Calculated properties

## Be in P63/mmc, #194
PBE results
volume: 7.9 Å³/atom
measured: volume = 8.11 Å³/atom (diffraction)

## naquite (FeSi)
LDA results
volume: 10.4 Å³/atom

## Re4Si7 in Cm
r2SCAN0 results
volume: 13.4 Å³/atom

## ZnSeO3 in Pbca, #61
optB86b-vdW results
lattice constant a: 6.232 Å
lattice constant b: 12.068 Å
lattice constant c: 7.139 Å
measured: a = 6.225, b = 11.976, c = 7.188 Å (diffraction, on the paper's own axes)